Simulation summary

Cr3Al2B2 (Cmmm) was studied in PBEsol (remark: not the ground state), where its volume equals 10 Å³ per atom.
Within TPSS, Hg3HfSe2Br6 (P21/c) (remark: doubtful: it includes the strain energy of another functional's geometry) is found to have a formation energy of -0.8 eV per atom.
Within r²SCAN, Sn5S2Se2Te (R3m) (remark: doubtful: the gap is so narrow that the bands may be inverted) is found to have a mean electron effective mass of 0.14 electron masses.
FeIr3 (Pm-3m) (-0.8% uniaxial strain along [001]) was studied in BEEF-vdW, where its density of states within about 0.4 eV of the Fermi level equals 1.111 states/eV per atom, its largest spin moment on one atom equals 2.699 μB, its energy relative to the unstrained cell equals 0.905 meV/atom and its uniaxial stress, positive in tension equals -2.484 GPa.
Within WC, Cr4Ga (I4/m) is found to have a density of states within about 0.2 eV of the Fermi level of 0.713 states/eV per atom.
ReAl (Pm-3m) was studied in r²SCAN, where its volume equals 14 Å³ per atom.
ordered Mg0.5Cd0.25Zn0.25O (Pm) (+0.8% uniaxial strain parallel to [100]) was studied in PBEsol+D3, where its volume equals 13 Å³ per atom.
SrAuAs (P-6m2) (+2.4% biaxial strain in the (0001) plane) was studied in r²SCAN, where its strain normal to the (0001) plane equals -1.369 %.
Within EV93, NaTbSe2 (R-3m) ((11-20) in-plane biaxial strain of +1.5%) is found to have a net magnetic moment of 1.5 μB per atom.
ordered Cd0.4Mg0.6S0.6Se0.4 (Imm2) ((010) in-plane biaxial strain of -1.6%) was studied in r²SCAN, where its longest distance from Cd to its first shell of neighbours equals 2.625 Å and its strain normal to the (010) plane equals 1.592 %.
InGa4Sb5 (Cm) was studied in r²SCAN, where its formation energy equals -0.2 eV per atom.
NbCo6Ti5 (Cmmm) was studied in PBEsol, where its spin polarisation near the Fermi level equals 9.88 % and its largest spin moment on one atom equals 0.843 μB.
In the lab, CH6N3O4Re (P-1) at ambient pressure shows a volume of 10.30 Å³/atom (100 K, diffraction). CH6N3O4Re (P-1) (at 2 GPa) was studied in rVV10, where its volume equals 9 Å³ per atom.
Experiment gives UAs (Fm-3m) a volume of 23.96 Å³/atom (diffraction). Within SevenNet-l3i5 (machine-learned potential), B2 UAs is found to have a volume of 22 Å³ per atom.
TiNi5 (Cmmm) ((001) in-plane biaxial strain of +1.5%, no out-of-plane cell relaxation) was studied in r²SCAN, where its density of states within about 0.2 eV of the Fermi level equals 1.079 states/eV per atom, its energy relative to the unstrained cell equals 7.086 meV/atom and its mean in-plane stress, positive in tension equals 6.506 GPa.
Measurements on BiNbO4 (P-1) find a = 7.61, b = 5.536, c = 7.919 Å (powder X-ray diffraction, on the paper's own axes). Measurements on unstrained BiNbO4 (phase not stated) find a density of 7.297 g/cm³ (from XRD lattice parameters). BiNbO4 (P-1) ((010) in-plane biaxial strain of +1%) was studied in r²SCAN, where its lattice constant a equals 5.603 Å, its lattice constant b equals 7.617 Å, its lattice constant c equals 8.021 Å, its density equals 7.288 g/cm³, its mean distance to the nearest neighbour equals 1.977 Å and its shortest distance from O to its first shell of neighbours equals 1.834 Å.
Within r2SCAN+rVV10, ZrGeO4 (Pmmm) is found to have a hole mass (harmonic mean over directions) of 2.052 m_e.
Within r2SCAN+D3(BJ)-ATM, C28H16N2 (C2/c) (+2.4% [010]/[001] shear strain) (remark: doubtful) is found to have a mean electron effective mass of 4.37 electron masses.
Within HSE06, Sr4Bi2O (I4/mmm) is found to have a computed smallest direct gap of 1.643 eV.
Ba2LaAcO4Cl2 (Amm2) was studied in r²SCAN, where its onset of strong absorption (10 per μm) equals 5.147 eV, its reflectance at 589 nm equals 10.62 %, its refractive index at 589 nm equals 1.967, its extinction coefficient at 589 nm equals 0.000, its refractive index at 193 nm equals 2.490 and its extinction coefficient at 193 nm equals 0.787.
Within GW (G0W0@r2SCAN), C9H5N (P-1) (under 1 GPa pressure) is found to have a computed smallest direct gap of 5.118 eV.
Bi2MoO6 (I-42m) was studied in rMS-RPBEl (remark: doubtful), where its hole mass (harmonic mean over directions) equals 3.717 m_e.
ordered Sn0.75Si0.25O2 (I-42m) (in the Zr3SiO8 lattice) was studied in r²SCAN, where its mean electron effective mass equals 0.20 electron masses.
Within HSE06, Ga2Al4P5As (P3m1) ((0001) in-plane biaxial strain of -1.5%) is found to have a strain normal to the (0001) plane of 0.746 %.
Within r2SCAN+D3(BJ), ZnGa2S4 (P-3m1) is found to have a mean electron effective mass of 0.25 electron masses.
CoFe7 (Fm-3m) was studied in r²SCAN (remark: doubtful), where its formation energy equals 0.1 eV per atom.
Within WC, CoPt2 (I4/mmm) (remark: doubtful: it includes the strain energy of another functional's geometry) is found to have a formation energy of -0.1 eV per atom.
Within WC, ordered Hf0.5Ti1.5CoAu (Cm) (under 10 GPa pressure) is found to have a computed band gap of 0.0 eV.
LiAgC2N2 (R-3m) was studied in PET-MAD-S 1.6 (machine-learned potential), where its elastic constant C11 equals 37.29 GPa, its elastic constant C12 equals 16.50 GPa, its elastic constant C13 equals 15.17 GPa, its elastic constant C33 equals 191.7 GPa and its elastic constant C44 equals 0.10 GPa.
Co3RuNi4Si4 (Cc) was studied in PBEsol, where its formation energy equals -0.6 eV per atom.
AuZn5 (P21/m) ((010) in-plane biaxial strain of -2.25%, no out-of-plane cell relaxation) was studied in PBEsol, where its density of states within about 0.4 eV of the Fermi level equals 0.253 states/eV per atom, its energy relative to the unstrained cell equals 11.22 meV/atom and its mean in-plane stress, positive in tension equals -5.349 GPa.
Within HSE06, BAl3P2As2 (Cmm2) is found to have a computed band gap of 1.4 eV.